Simulation summary

At the r2SCAN level, La3Bi2Te [Immm] shows a bulk modulus K of 53 GPa.
According to r2SCAN, Ga₂PdTb [Cmcm] has a bulk modulus K of 108 GPa.
At the PBEsol level, Nb₅HfC₆ [C2/m] shows a bulk modulus K of 309 GPa.
According to r2SCAN, AlY₃ [Pm3̄m] has a bulk modulus K of 49 GPa.
According to r2SCAN+rVV10, PtTa₂Se₇ [C2/m] has a bulk modulus K of 40 GPa.
According to r2SCAN, ScHf4NbSi4 [Pm] has a bulk modulus K of 146 GPa.
According to r2SCAN+U, Ho₈Cr₇O₃₂S [I222] has a bulk modulus K of 138 GPa.
At the r2SCAN+rVV10 level, TiHfCN [R3m] shows a bulk modulus K of 269 GPa.
According to r2SCAN+rVV10, La3Ni3Al [Cmcm] has a bulk modulus K of 71 GPa.
According to r2SCAN, Hf4ZrC4 [P-1] has a bulk modulus K of 201 GPa.
According to r2SCAN, Na2IrO3 [C2/m] has a bulk modulus K of 108 GPa. In experiments on it, the bulk modulus is 89.9 GPa (single crystal, high-pressure single-crystal X-ray diffraction).
At the r2SCAN+rVV10 level, TbCsS₂ [P6₃/mmc] shows a bulk modulus K of 48 GPa.
According to r2SCAN+rVV10, Eu7Er8YTe16 [R-3m] has a bulk modulus K of 57 GPa.
According to r2SCAN+rVV10, SnMgAg₂S₄ [I4̄2m] has a bulk modulus K of 60 GPa.
According to r2SCAN, PtGeSe [Pca21] has a bulk modulus K of 134 GPa.
According to r2SCAN, SnCuPt₂ [I4/mmm] has a bulk modulus K of 196 GPa.
According to r2SCAN, AgRb₂PS₄ [P1̄] has a bulk modulus K of 19 GPa.
According to PBEsol, Nb₅Se₈ [C2/m] has a bulk modulus K of 60 GPa.
At the r2SCAN level, La₄N₃F [Cmmm] shows a bulk modulus K of 117 GPa.
At the r2SCAN+rVV10 level, AlNa₃P₂ [Ibam] shows a bulk modulus K of 30 GPa.
At the r2SCAN+rVV10 level, Pd₂Ba₂Ge [Fdd2] shows a bulk modulus K of 52 GPa.
At the r2SCAN level, Sn₁₁AuO₂₄ [P2/m] shows a bulk modulus K of 200 GPa.
At the r2SCAN+rVV10 level, CuIn3Al8Sb12 [P1] shows a bulk modulus K of 54 GPa.
At the r2SCAN+rVV10 level, RhNb₃ [Pm3̄n] shows a bulk modulus K of 218 GPa.
At the r2SCAN level, Al₄Co₂Mn [R3̄m] shows a bulk modulus K of 145 GPa.
At the r2SCAN level, CrCa₄N₄ [Pnma] shows a bulk modulus K of 69 GPa.
At the r2SCAN+rVV10 level, Bi₁₆Al₃₁MoP₁₆ [C2] shows a bulk modulus K of 65 GPa.
At the r2SCAN level, AlScCO [R3̄m] shows a bulk modulus K of 185 GPa.
According to r2SCAN, MgCaSrSi₂O₇ [P2₁] has a bulk modulus K of 93 GPa.
At the r2SCAN level, MnNi4Zn3 [P4/mmm] shows a bulk modulus K of 166 GPa.
At the r2SCAN+U+rVV10 level, Sn₅Ti₅O₁₄ [P1] shows a bulk modulus K of 62 GPa.
At the r2SCAN+rVV10 level, perovskite VPrO₃ shows a bulk modulus K of 188 GPa.